First-principles data

Formula & Symmetry & experiment & Functional & Remark & Result \\
\hline
orthorhombic PbAlO(BO$_3$) & Pnma, No. 62 & - & DFT-HSE06 & - & electronic part of the relative permittivity (ε$_{el}$) 3.82; index of refraction (n) 1.95; optical birefringence 0.100; sub-gap reflectivity R 0.104; electronic polarizability α$_e$ 9.39 Å³ per formula unit \\
hexagonal NaPt$_2$Se$_3$ & P6$_3$mc, No. 186 & - & DFT-r2SCAN & - & electronic part of the relative permittivity (ε$_{el}$) 10.7; ionic permittivity 3.38; index of refraction (n) 3.27; optical birefringence 1.243; sub-gap reflectivity R 0.283; electronic polarizability α$_e$ 25.1 Å³ per formula unit \\
monoclinic SrNi$_2$(PO$_4$)$_2$·2H$_2$O & C2/m, No. 12 & - & r2SCAN+U and HSE06 & has imaginary modes & electronic part of the relative permittivity (ε$_{el}$) 2.93; index of refraction (n) 1.71; optical birefringence 0.045; sub-gap reflectivity R 0.069; electronic polarizability α$_e$ 16.9 Å³ per formula unit; wavenumber of the highest-lying longitudinal polar phonon 3714 1/cm \\
rhombohedral BiSbTe$_2$S & R3m, No. 160 & - & DFT-HSE06 & - & electronic part of the relative permittivity (ε$_{el}$) 19.2; index of refraction (n) 4.38; optical birefringence 1.114; sub-gap reflectivity R 0.395; electronic polarizability α$_e$ 31.7 Å³ per formula unit \\
orthorhombic SiO$_2$ & Imma, No. 74 & SiO2 (amorphous): electronic permittivity 2.25; SiO2 (amorphous, fused silica glass): refractive index 1.458 (at 589 nm); SiO2 (phase not stated): size of the birefringence 0.009 & DFT-r2SCAN & has imaginary modes & electronic part of the relative permittivity (ε$_{el}$) 1.82; index of refraction (n) 1.35; optical birefringence 0.021; sub-gap reflectivity R 0.022; electronic polarizability α$_e$ 3.06 Å³ per formula unit; wavenumber of the highest-lying longitudinal polar phonon 1295 1/cm \\
orthorhombic Ca(N$_3$)$_2$ & Fddd, No. 70 & - & DFT-r2SCAN & - & electronic part of the relative permittivity (ε$_{el}$) 3.01; ionic permittivity 4.13; index of refraction (n) 1.73; optical birefringence 0.387; sub-gap reflectivity R 0.072; electronic polarizability α$_e$ 8.81 Å³ per formula unit \\
tetragonal ZnBeSi$_2$N$_4$ & I$\bar{4}$, No. 82 & - & DFT-HSE06 & - & electronic part of the relative permittivity (ε$_{el}$) 4.49; index of refraction (n) 2.12; optical birefringence 0.001; sub-gap reflectivity R 0.129; electronic polarizability α$_e$ 9.52 Å³ per formula unit \\
murdochite-type Ni$_6$MnO$_8$ & - & - & r2SCAN+U and HSE06 & - & electronic part of the relative permittivity (ε$_{el}$) 5.00; ionic permittivity 5.61; index of refraction (n) 2.24; optical birefringence 0.000; sub-gap reflectivity R 0.146; electronic polarizability α$_e$ 19.7 Å³ per formula unit \\
rhombohedral GdBiO$_3$ & R$\bar{3}$, No. 148 & - & DFT-HSE06 & - & electronic part of the relative permittivity (ε$_{el}$) 4.71; index of refraction (n) 2.17; optical birefringence 0.072; sub-gap reflectivity R 0.136; electronic polarizability α$_e$ 10.5 Å³ per formula unit \\
Ba2PdPtO6 & P-3m1 & - & DFT-r2SCAN & has imaginary modes & electronic part of the relative permittivity (ε$_{el}$) 5.11; index of refraction (n) 2.26; optical birefringence 0.617; sub-gap reflectivity R 0.149; electronic polarizability α$_e$ 20.8 Å³ per formula unit; wavenumber of the highest-lying longitudinal polar phonon 600 1/cm \\
cubic ZnCo$_2$O$_4$ & Fd$\bar{3}$m, No. 227 & - & r2SCAN+U & - & electronic part of the relative permittivity (ε$_{el}$) 5.90; ionic permittivity 3.03; index of refraction (n) 2.43; optical birefringence 0.000; sub-gap reflectivity R 0.174; electronic polarizability α$_e$ 9.72 Å³ per formula unit \\
SrYAgSeS2 & Cmcm & - & DFT-HSE06 & - & electronic part of the relative permittivity (ε$_{el}$) 5.66; index of refraction (n) 2.38; optical birefringence 0.143; sub-gap reflectivity R 0.167; electronic polarizability α$_e$ 21.3 Å³ per formula unit \\
Ca2NiF6 & P42/mnm & - & r2SCAN+U and HSE06 & - & electronic part of the relative permittivity (ε$_{el}$) 2.09; ionic permittivity 3.82; index of refraction (n) 1.44; optical birefringence 0.029; sub-gap reflectivity R 0.033; electronic polarizability α$_e$ 8.07 Å³ per formula unit \\
tetragonal Ca$_3$Ti$_2$O$_7$ & I4/mmm, No. 139 & Ca3Ti2O7 (Cmc21): refractive index 2.22 (at 589 nm, greatest principal value) & DFT-HSE06 & - & electronic part of the relative permittivity (ε$_{el}$) 4.50; index of refraction (n) 2.12; optical birefringence 0.005; sub-gap reflectivity R 0.129; electronic polarizability α$_e$ 18.5 Å³ per formula unit \\
triclinic BaAg$_2$SnTeS$_3$ & P1, No. 1 & - & DFT-HSE06 & - & electronic part of the relative permittivity (ε$_{el}$) 6.40; index of refraction (n) 2.53; optical birefringence 0.255; sub-gap reflectivity R 0.188; electronic polarizability α$_e$ 32.9 Å³ per formula unit \\
schaurteite (Ca$_3$Ge(SO$_4$)$_2$(OH)$_6$·3H$_2$O) & - & Ca3Ge(SO4)2(OH)6(H2O)3 (schaurteite): refractive index 1.569 (at 589 nm) & DFT-r2SCAN & - & electronic part of the relative permittivity (ε$_{el}$) 2.54; ionic permittivity 3.60; index of refraction (n) 1.59; optical birefringence 0.020; sub-gap reflectivity R 0.052; electronic polarizability α$_e$ 27.3 Å³ per formula unit \\
tetragonal Zn$_3$MnSe$_4$ & I$\bar{4}$2m, No. 121 & - & DFT-HSE06 & - & electronic part of the relative permittivity (ε$_{el}$) 5.85; index of refraction (n) 2.42; optical birefringence 0.001; sub-gap reflectivity R 0.172; electronic polarizability α$_e$ 27.6 Å³ per formula unit \\
tetragonal Zr$_3$Pd$_4$Sb$_4$ & I$\bar{4}$2m, No. 121 & - & DFT-r2SCAN & - & electronic part of the relative permittivity (ε$_{el}$) 17.1; ionic permittivity 2.89; index of refraction (n) 4.13; optical birefringence 0.025; sub-gap reflectivity R 0.373; electronic polarizability α$_e$ 50.7 Å³ per formula unit \\
rhombohedral Sc$_2$AlCrO$_6$ & R3, No. 146 & - & r2SCAN+U and HSE06 & - & electronic part of the relative permittivity (ε$_{el}$) 4.12; ionic permittivity 10.2; index of refraction (n) 2.03; optical birefringence 0.052; sub-gap reflectivity R 0.116; electronic polarizability α$_e$ 12.4 Å³ per formula unit \\
trigonal SrBr$_2$·6H$_2$O & P321, No. 150 & refractive index 1.576 (at 589 nm, in the basal plane, grain immersion in white light) & DFT-HSE06 & - & electronic part of the relative permittivity (ε$_{el}$) 2.45; index of refraction (n) 1.57; optical birefringence 0.049; sub-gap reflectivity R 0.049; electronic polarizability α$_e$ 18.2 Å³ per formula unit \\
triclinic CuSnF$_6$ & P$\bar{1}$, No. 2 & - & PBEsol+U & - & electronic part of the relative permittivity (ε$_{el}$) 2.47; ionic permittivity 3.34; index of refraction (n) 1.57; optical birefringence 0.050; sub-gap reflectivity R 0.049; electronic polarizability α$_e$ 8.41 Å³ per formula unit \\
RbSm2CuSe4 & Cmcm & - & DFT-HSE06 & - & electronic part of the relative permittivity (ε$_{el}$) 6.20; index of refraction (n) 2.49; optical birefringence 0.178; sub-gap reflectivity R 0.182; electronic polarizability α$_e$ 32.6 Å³ per formula unit \\
orthorhombic LaBiF$_6$ & Amm2, No. 38 & - & DFT-r2SCAN & has imaginary modes & electronic part of the relative permittivity (ε$_{el}$) 3.04; index of refraction (n) 1.74; optical birefringence 0.075; sub-gap reflectivity R 0.074; electronic polarizability α$_e$ 10.8 Å³ per formula unit; wavenumber of the highest-lying longitudinal polar phonon 460 1/cm \\
monoclinic C$_4$H$_8$MnN$_2$O$_6$ & C2/c, No. 15 & - & DFT-HSE06 & - & electronic part of the relative permittivity (ε$_{el}$) 2.42; index of refraction (n) 1.56; optical birefringence 0.200; sub-gap reflectivity R 0.047; electronic polarizability α$_e$ 15.6 Å³ per formula unit \\